First-principles data

r2SCAN meta-GGA run on KFeSe2 in C2/c, +1.5% (001) biaxial strain, out-of-plane dimension fixed finished: electron band mass = 3.32 m_0
GGA-PBEsol run on Fe2CoPt2Ni3 in Pmmm finished: mean atomic volume = 12 A^3/atom
HSE06 hybrid DFT run on BeZnSeTe in Ima2 finished: calculated VBM–CBM gap = 2.4 eV
HSE06 hybrid DFT run on Ti4IrRh3As4 in P-43m, in the Hf4IrRh3As4 lattice finished: calculated minimum direct band gap = 1.467 eV
DFT-LDA run on ZnBr3 in C2, in the CdBr3 lattice (remark: doubtful) finished: electron band mass = 1.61 m_0
HSE06 hybrid DFT run on BaCaSr2Zn2Bi4 in Cm, biaxial ε∥ = +1.5%, (001) plane finished: calculated minimum direct band gap = 0.263 eV
GGA-PBEsol run on NbAs2 in C2/m, biaxial ε∥ = +2.4%, (001) plane finished: mean atomic volume = 18 A^3/atom; vs lab value: unstrained NbAs2 (C2/m): volume = 18.01 Å³/atom (295 K, diffraction)
r2SCAN+D3(BJ) run on C3H3BrN2O3 in P21/m, pressurized to 2 GPa finished: calculated minimum direct band gap = 3.095 eV
PET-MAD-S 1.6 (machine-learned potential) run on HfRh2Cu in P4/mmm finished: bulk modulus B = 209 GPa
vdW-DF3-opt1 run on Ca3Sc2O6 in I4/mmm finished: calculated minimum direct band gap = 2.937 eV
r2SCAN+D3(BJ) run on C6H6ClNO in P21 finished: mean atomic volume = 10 A^3/atom
rVV10 run on Fe2Ni9Pb in P4/mmm (remark: doubtful: the result may have an error that comes from the set-up or the analysis) finished: E_MAE (easy axis > 0) = -0.007 meV atom⁻¹, E_MCA/V (easy axis positive) = -0.090 MJ/m³